Crystal; Space group; Method; Result; measured
NpPbNa2O6; P21/c; r2SCAN; mean electron effective mass 1.90 electron masses; -
CuPbF4; I4/mcm; r2SCAN+U; "electrons per atom (filled shells, F 2p) 5.7; band centre from the valence band top (filled shells, F 2p) -3.14 eV"; -
tetragonal strontium stannate; I4/mcm; r2SCAN; "electrons per atom (filled shells, Sn 5s) 0.6; band centre from the valence band top (filled shells, Sn 5s) -6.54 eV; electrons per atom (filled shells, Sn 5p) 0.9; band centre from the valence band top (filled shells, Sn 5p) -3.65 eV; electrons per atom (filled shells, O 2p) 5.2; band centre from the valence band top (filled shells, O 2p) -1.67 eV"; -
Ir5NiFe2; I4/mmm; r2SCAN; "shear modulus 155 GPa; Young's modulus 395 GPa; Poisson ratio 0.27; density 17.6 g/cm³; hydrostatic bulk modulus 290 GPa; universal anisotropy index 0.46"; -
Sc2TiAl3; Imma; r2SCAN; largest spin moment within a sphere 0.80 μB; -
Sr2Mn3H2P4O16; P21/c; r2SCAN+U; mean electron effective mass 0.53 electron masses; -
NaSn4P3O12; R3c; r2SCAN; volume 16.3 Å³ per atom; volume = 16.06 Å³/atom (293 K, diffraction)
Ag2Sr3O4Br2; I4/mmm; r2SCAN+rVV10; "nearest neighbours (Ag–O) 2.10 Å; nearest neighbours (Sr–O) 2.66 Å; nearest neighbours (Ag–Br) 3.08 Å"; -
VBiEuO5; P-1; r2SCAN; "quadrupole coupling size (Bi) 678 MHz; highest NQR line (Bi) 112 MHz; field gradient Vzz (V) 2.77 ×10²¹ V/m²; field gradient's asymmetry (V) 1; quadrupole coupling size (V) 3.48 MHz; highest NQR line (V) 0.665 MHz"; -
Bi2AuPd9; P4/mmm; r2SCAN; "interband ε2 (3 eV) 12; interband ε2 (5 eV) 5.9"; -
SbAs2P; R3m; r2SCAN+rVV10; formation energy 0.06 eV per atom; -
Sr5P3; P63/mcm; r2SCAN+rVV10; "field gradient Vzz (P) 2.14 ×10²¹ V/m²; field gradient's asymmetry (P) 0.69"; -
ScMn5Al7; Imm2; r2SCAN; "electrons per atom (filled shells, Sc 3d) 1.9; band centre from the Fermi level (filled shells, Sc 3d) -1.90 eV; electrons per atom (filled shells, Mn 3d) 5.8; band centre from the Fermi level (filled shells, Mn 3d) -2.67 eV; electrons per atom (filled shells, Al 3p) 2.4; band centre from the Fermi level (filled shells, Al 3p) -3.61 eV"; -
CaYON; P4/mmm; r2SCAN; "field gradient Vzz (Ca) -3.35 ×10²¹ V/m²; field gradient's asymmetry (Ca) 0.00; quadrupole coupling size (Ca) 3.31 MHz; highest NQR line (Ca) 0.709 MHz; field gradient Vzz (Y) 10.3 ×10²¹ V/m²; field gradient's asymmetry (Y) 0.00"; -
Ag5Br5Cl2; P-1; r2SCAN+rVV10; "mean Bader charge (Ag) 0.63 e; mean Bader charge (Br) -0.40 e; mean Bader charge (Cl) -0.57 e"; -
phosphorus pentabromide; Pbcm; r2SCAN+rVV10; "elastic constant (C44) 5.9 GPa; elastic constant (C55) 3.3 GPa; elastic constant (C66) 6.0 GPa"; -